Computed values

Zr3TiO8 (zirconium titanium oxide) (I-42m, no. 121) was studied in DFT-LDA, where its volume equals 11 Å³/atom.
Hg2Mg3Zn3S4Se4 (P1, no. 1) was studied in DFT (PBE), where its volume equals 25 Å³/atom.
Within DFT-LDA, ZnSnO3 (zinc tin oxide) (R32, no. 155) is found to have a volume of 11 Å³/atom.
Within SevenNet-l3i5 (machine-learned potential), intermetallic Ca2MgPtPd (Imm2, no. 44) is found to have a volume of 23 Å³/atom.
In the lab, LiPd (Pm-3m) shows a volume of 13.31 Å³/atom (diffraction). CsCl-type LiPd was studied in revPBE, where its volume equals 14 Å³/atom.
Within PBE+D3(BJ), WMo2S3Se3 (Cm) is found to have a volume of 18 Å³/atom.
Within BLYP, YGaO3 (yttrium gallium oxide) (R-3c, no. 167) is found to have a volume of 12 Å³/atom.
Within DFT (PBE), Co2AlSi2 (cobalt aluminum silicide) (P-3m1, no. 164) is found to have a volume of 12 Å³/atom.
Ge2TeSe (Pm) was studied in PET-OMAD-S (machine-learned potential), where its volume equals 25 Å³/atom.
Cd4Se3S (P-43m, no. 215) was studied in r2SCAN meta-GGA, where its volume equals 28 Å³/atom.
As measured, NiAl (Pm-3m) has a volume of 11.96 Å³/atom (diffraction). B2 NiAl (Pm-3m, no. 221) was studied in SevenNet-0 (machine-learned potential), where its volume equals 12 Å³/atom.
V2CoNiSi8 (C2/m) was studied in DFT (PBE), where its volume equals 14 Å³/atom.
Within PET-OMat-S (machine-learned potential), Al3As2Bi (I-4m2) is found to have a volume of 27 Å³/atom.
AlGa3AsP3 (R3m, no. 160) was studied in GFN1-xTB (tight binding), where its volume equals 22 Å³/atom.
In experiments on LiBr (Fm-3m), the volume is 20.81 Å³/atom (diffraction). rock-salt LiBr (Fm-3m, no. 225) was studied in DFT (PBEsol), where its volume equals 20 Å³/atom.
Measurements on NaGdO2 (I41/amd) find a volume of 14.28 Å³/atom (diffraction). Within DFT (PBE), NaGdO2 (sodium gadolinium oxide) (I41/amd, no. 141) is found to have a volume of 15 Å³/atom.